According to r2SCAN+rVV10, the monoclinic InGe$_2$P(11$\bar{1}$) surface (Cm) has a γ$_{surf}$ of 0.87 J m⁻².
According to r²SCAN, cubic titanium(IV) oxide (Fd$\bar{3}$m) has a magnetic moment per atom of 0.00 Bohr magnetons per atom.
According to derived from perturbation theory for the dielectric response (r2SCAN), tetragonal LiBiTe$_2$ (I4$_1$/amd) has a maximum refractive index n over all polarization directions of 7.04 and an average Born effective charge of Bi of 10.36 e.
At the GGA-PBEsol level, tetragonal MoTcN (P4/nmm) shows a bulk modulus K of 329 GPa.
At the r²SCAN level, orthorhombic magnesium germanium diarsenide (Pna2$_1$) shows a modulus of rigidity (G) of 29 GPa and a Young's modulus E of 74 GPa.
At the r²SCAN level, cubic CePtSn (F$\bar{4}$3m) shows a magnetic moment per atom of 0.00 Bohr magnetons per atom.
At the GGA-PBEsol level, hexagonal Ti$_4$SiP$_3$ (P$\bar{6}$m2) shows a bulk modulus K of 143 GPa.
At the r²SCAN level, CrMoO6 (P21/c) shows a magnetic moment per atom of 0.00 Bohr magnetons per atom.
At the phonons at Γ and the response to a field (r2SCAN+rVV10) level, monoclinic KTlIn$_2$TeSe$_3$ (C2) (temperature: 600, bands: hse06, carriers: electrons, doping: 19) shows a total (electronic + ionic) dielectric constant passed to AMSET of 19.4 and an effective energy of the polar optical phonons of 11 meV.
At the HSE level, orthorhombic CsCrVO$_3$F$_3$ (Pnma) (temperature: 300) (remark: without scattering by spins) shows a phonon thermal conductivity in the direction of highest conductivity at room temperature from HSE06 Boltzmann transport calculations of 2.02 W/(m K), a Tr(κ$_L$)/3 of the isotope-pure crystal at room temperature from the phonon Boltzmann equation with HSE06 of 1.84 W/(m K), an a-axis lattice thermal conductivity at room temperature (BTE, HSE06) of 2.02 W/(m K), a HSE06 phonon thermal conductivity in the b direction at room temperature from Boltzmann transport theory of 1.88 W/(m K) and a κ$_L$,c (300 K, BTE, HSE06) of 1.58 W/(m K).
At the r²SCAN level, hexagonal KHgC$_4$ (P6/mmm) shows a modulus of rigidity (G) of 43 GPa and a Young's modulus E of 105 GPa.
At the r²SCAN level, the (02-21) surface of Ga3VO7 (R3m) (remark: may be polar) shows a γ$_{surf}$ of 1.21 J m⁻².
At the r2SCAN+rVV10 level, the (10-11) surface of C40 TaSi2 (P6222) shows a γ$_{surf}$ of 2.26 J m⁻².
At the r2SCAN+D4 level, trigonal Li$_4$Ag$_2$Te$_3$ (P$\bar{3}$m1) shows a modulus of rigidity (G) of 13 GPa and a Young's modulus E of 36 GPa.
At the r2SCAN with the gap of HSE06, with independent particles level, tetragonal HgGa$_2$SiAs$_4$ (I$\bar{4}$2m) shows an extinction coefficient κ of the film at a wavelength of 365 nm of 1.81 and a refractive index n of the film at 365 nm of 3.76.
At the Ziman's formula (on r2SCAN's electron-phonon coupling, with PBEsol's spin-orbit correction) level, tetragonal Lu$_2$ZrN$_3$ (I4/mmm) (spin-orbit: if heavy) shows a r2SCAN phonon-limited temperature coefficient of resistivity α at room temperature with any correction for spin-orbit coupling of 0.453 % per K.
At the GGA-PBEsol level, monoclinic Cs$_2$Co$_2$PtTe$_6$ (P2$_1$/c) shows a modulus of rigidity (G) of 14 GPa and a Young's modulus E of 37 GPa.
At the r²SCAN level, orthorhombic Mn$_2$FeNiB$_2$ (Fmm2) shows a volume of 8.9 Å^3/atom.
At the HSE06 with spin-orbit coupling level, SnGeTeS (R3m) shows a single-axis share of the spin texture at the conduction band minimum in HSE06 of 61 %, a HSE06 spin-splitting energy ΔE at the CBM of 34 meV, an energy gap E$_g$ from the HSE06 hybrid functional with spin–orbit interaction of 0.48 eV, a HSE06 VB-edge uniaxial spin fraction of 50 %, a HSE06 spin splitting at the valence band maximum of 275 meV and a HSE06 k-linear spin-splitting coefficient at the VBM of 1.71 eV Å.
At the phonons at Γ and the response to a field (r2SCAN+rVV10) level, trigonal Te$_4$S (P3$_2$21) (temperature: 300, bands: hse06, carriers: holes, doping: 19) shows a total (electronic + ionic) dielectric constant passed to AMSET of 26.5 and an effective energy of the polar optical phonons of 12 meV.
According to r²SCAN, hexagonal Ti$_2$MoC$_2$N (P6$_3$/mmc) has a lowest principal value of ρ$_e$-ph at room temperature from the r2SCAN functional of 73.51 uOhm cm, a ρ$_{max}$/ρ$_{min}$ over crystal directions in r2SCAN of 1.27, a phonon-limited resistivity at 77 K from the Ziman formula (r2SCAN) of 6.67 uOhm cm, a temperature coefficient of the phonon-limited resistivity at room temperature in r2SCAN of 0.441 % per K, an electron transport lifetime τ$_{tr}$ at room temperature (Drude model, r2SCAN) of 5.1 fs and an unscreened plasma frequency ω$_p$ from the r²SCAN functional of 3.34 eV.
According to r²SCAN, Hf6WO6N6 (R-3) has a volume of 11.6 Å^3/atom.
In the lab, Zn2Te3O8 (C2/c) shows a band gap of 3.75 eV (single crystal, optical absorption). At the HSE level, zincospiroffite (Zn$_2$Te$_3$O$_8$) shows a theoretical VBM–CBM gap of 4.75 eV.
At the r²SCAN level, the hexagonal Zr$_3$BeB$_5$(0001) surface (P$\bar{6}$m2) shows a γ$_{surf}$ of 3.32 J m⁻².